According to MACE-MPA-0 (machine-learned potential), Na2MnF6 (No. 225) has a lowest optical phonon frequency at Γ (imaginary shown as negative) of -122.0 cm-1.
According to PBE+D3(BJ), zinc-blende indium arsenide has an average volume per atom of 28.6 A^3/atom. As measured, InAs (F-43m) has a volume of 27.79 Å³/atom (diffraction).
According to DFT (PBE), cobalt(II) telluride (No. 194) ((0001) plane strained biaxially by +1.5%) has an average volume per atom of 17.9 A^3/atom.
At the DFT (PBE) level, Pb3Hg3Sb2WO14 (No. 150) shows a volumetric mass density of 7.243 g cm⁻³, a mean nearest-neighbor separation of 2.012 Å, an a-axis length of 9.288 Å, a unit cell dimension c of 5.753 Å and a ⟨d_NN⟩ (Hg site, 4-fold coordination) of 2.263 Å.
According to DFT (PBEsol), cubic K2SiF6 (Fm-3m) has an average volume per atom of 14.6 A^3/atom. Measurements on it find a volume of 14.99 Å³/atom (diffraction).
According to PBEsol+D3(BJ), Ge2SiC (No. 115) has a D(E) averaged from about 0.2 eV below to about 0.2 eV above E_F of 0.058 states/eV per atom.
At the HSE06@PBE level, K6ZnSe4 (No. 186) shows a theoretical energy gap of 2.55 eV.
According to DFT (PBEsol), TiNiTl (No. 189) has a magnetization M of 0.13 μB per atom.
According to DFT (PBEsol), W2MoTaN4 (No. 156) ([1-100] axis strained uniaxially by -3.6%) has an a-axis length of 2.779 Å, a unit cell dimension c of 11.60 Å, a volumetric mass density of 14.64 g cm⁻³, a mean nearest-neighbor separation of 2.136 Å, a shortest Ta–neighbor distance in the first coordination shell of 2.213 Å and a first-shell Ta bond distance (max.) of 2.259 Å.
According to DFT (PBE), Li2TaNbO6 (No. 148) (8 GPa) has a theoretical direct band gap of 3.081 eV.
According to DFT (PBE), In2GaAlS6 (P-6m2) has an average volume per atom of 21.6 A^3/atom.
At the DFT (PBEsol) level, a sheet of PbSe (+1% uniaxial strain in its plane, at right angles to a shortest lattice vector) shows a mean nearest-neighbor separation of 2.793 Å, a geometric thickness (center to center of the outermost atoms) of 2.851 Å, a shortest Se–neighbor distance in the first coordination shell of 2.793 Å, a first-shell Se bond distance (max.) of 3.065 Å and a lateral strain ε_lat (in-plane) of -0.584 %.
According to PET-OMAD-S+D3(BJ) (machine-learned potential), protoenstatite (magnesium metasilicate) ((001) plane strained biaxially by -2.4%) has an average volume per atom of 10.2 A^3/atom. Measurements on unstrained MgSiO3 (Pbcn) find a volume of 11.19 Å³/atom (diffraction).
According to DFT (PBE), TaNbO5 (No. 107) has a heat of formation of -2.64 eV/atom.
At the DFT (PBE) level, Sn2Ge5C (No. 156) shows a D(E) averaged from about 0.2 eV below to about 0.2 eV above E_F of 0.279 states/eV per atom.
According to PET-MAD-S 1.6 (machine-learned potential), molybdenum phosphide (No. 194) (input structure in space group P63/mmc) has a heat of formation of -0.69 eV/atom.
According to GFN1-xTB (tight binding), In2GaAl2P5 (No. 8) has an average volume per atom of 23.3 A^3/atom.
According to GFN1-xTB (tight binding), AlB3N2As2 (No. 156) has an average volume per atom of 11.3 A^3/atom.
At the r2SCAN+D3(BJ) level, Ga2PAs (P3m1) shows a m_h* (harmonic average over directions) of 0.189 m₀.
According to DFT (PBE), Ta2AsP (P-6m2) (+2% uniaxial strain along [11-20]) has a D(E) averaged from about 0.2 eV below to about 0.2 eV above E_F of 0.160 states/eV per atom.
At the PBEsol+D3(BJ) level, fluorite cadmium fluoride (No. 225) shows a theoretical direct band gap of 3.407 eV. Experimentally, it has a smallest direct gap of 8.7 eV.
According to rev-vdW-DF2, LiFeH4 (Cmmm) has an average volume per atom of 7.5 A^3/atom.
At the HSE06 hybrid DFT level, a 2D sheet of ZrSnSe4 shows an electron affinity (EA) of 6.05 eV.
According to DFT (PBEsol), Mn2FePtZn4 (Pmmm) (+2% uniaxial strain along [100]) has a D(E) averaged from about 0.2 eV below to about 0.2 eV above E_F of 0.616 states/eV per atom, a spin polarization near the Fermi level of -53.46 %, a maximum local spin moment of 3.224 μ_B, an elastic strain energy of 1.598 meV atom⁻¹ and an applied uniaxial stress (σ > 0 for tension) of 1.935 GPa.
At the PET-OMat-S (machine-learned potential) level, PdAuGe2 (No. 31) (remark: without LO-TO splitting) shows a highest Γ-point phonon frequency of 196 cm-1.
According to DFT (PBE), HfSi2O6 (No. 5) has a bulk modulus K of 28 GPa.
At the DFT-LDA level, Mg2GeO4 (Fd-3m) (-1% biaxial strain in the (110) plane) shows an average volume per atom of 9.8 A^3/atom. As measured, unstrained Mg2GeO4 (Fd-3m) has a volume of 10.01 Å³/atom (diffraction).
According to PBE0@PBE, Zr2PbSiO8 (No. 119) ([001] axis strained uniaxially by +1.6%) has a theoretical energy gap of 4.46 eV.
According to DFT (PBE), Zn2ScAl3O8 (No. 166) has a theoretical energy gap of 3.52 eV.
According to PET-OMat-S (machine-learned potential), CoRu3Si4 (No. 6) has a heat of formation of -0.54 eV/atom.
According to DFT (PBEsol), Al5PAs4 (No. 160) ((0001) plane strained biaxially by -1%) (remark: without LO-TO splitting) has a highest Γ-point phonon frequency of 438 cm-1.
According to LAK, Mn2SnTiO6 (No. 146) has a theoretical direct band gap of 1.199 eV.